TaMo3 (Immm) was studied in r2SCAN+D3(BJ)-ATM, where its volume per atom equals 16.0 Å^3/atom.
Within HSE06+D3(BJ), V2Pt2S6TeSe (Cm) is found to have a volume per atom of 18.3 Å^3/atom.
Sc2RuCd2 (I4/mmm) was studied in GGA-PBEsol, where its volume per atom equals 19.0 Å^3/atom.
Within BEEF-vdW, GaAl4P5 (I-4) (ε_biax = +1.6% in the (001) plane) is found to have a volume per atom of 21.2 Å^3/atom.
Within r²SCAN, CdHg3STe3 (Amm2) (ε_biax = -0.8% in the (001) plane) is found to have a volume per atom of 32.7 Å^3/atom.
Cu2HgGeSe2Te2 (Fmm2) (ε_biax = +0.8% in the (010) plane) was studied in DFT-LDA, where its volume per atom equals 25.1 Å^3/atom.
Within PET-OMat-S (machine-learned potential), NaHf2N3 (P-3m1) is found to have a volume per atom of 12.8 Å^3/atom.
Within MACE-MPA-0 (machine-learned potential), AuSbO2 (P21/m) is found to have a volume per atom of 17.4 Å^3/atom.
Rb2LiIrI6 (P-3m1) (at 1 GPa) was studied in HSE, where its volume per atom equals 36.6 Å^3/atom.
ZnCdAl3GaO8 (P-1) was studied in HSE, where its volume per atom equals 10.2 Å^3/atom.
MgAuAs (P63mc) was studied in GGA-PBEsol, where its volume per atom equals 19.2 Å^3/atom.
Within PET-OMAD-S (machine-learned potential), B-Ta2O5 (C2/c) (ε_biax = -0.5% in the (001) plane) is found to have a volume per atom of 11.9 Å^3/atom. When unstrained Ta2O5 (Pmmm) is measured, the volume is 12.73 Å³/atom (diffraction).
Within PET-MAD-S 1.6 (machine-learned potential), MgPb2Zn2Se5 (I-4m2) is found to have a volume per atom of 29.2 Å^3/atom.
YCuS2 (P3m1) was studied in GGA-PBEsol, where its volume per atom equals 19.5 Å^3/atom. When YCuS2 (Pnma) is measured, the volume is 21.06 Å³/atom (diffraction).
Within MS1, CsRbO (F-43m) is found to have a volume per atom of 29.3 Å^3/atom.
Mo2RuNi (Pmm2) was studied in BLYP, where its volume per atom equals 14.7 Å^3/atom.
Within r²SCAN, BaAl2PbO6 (R-3) is found to have a volume per atom of 14.9 Å^3/atom.
TiGeO4 (Pmn21) was studied in rigid-ion Morse (force field), where its volume per atom equals 9.9 Å^3/atom.
Within GGA-PBEsol, SrAu2Si2 (I4/mmm) is found to have a volume per atom of 19.4 Å^3/atom. In the lab, it shows a volume of 19.36 Å³/atom (diffraction).
LaGaAsF (P4/nmm) was studied in GGA-PBEsol, where its volume per atom equals 19.9 Å^3/atom.
Be2Hg4TeSe5 (Cm) (ε_biax = -4.5% in the (001) plane) was studied in PET-OMAD-S+D3(BJ) (machine-learned potential), where its volume per atom equals 22.7 Å^3/atom.
LiScO2 (I-42d) was studied in MACE-MPA-0 (machine-learned potential), where its volume per atom equals 12.8 Å^3/atom.
Within GGA-PBEsol, InGa2Sb3 (I-4m2) is found to have a volume per atom of 30.5 Å^3/atom.
zinc-blende MgSe (F-43m) was studied in DFT-LDA, where its volume per atom equals 25.3 Å^3/atom.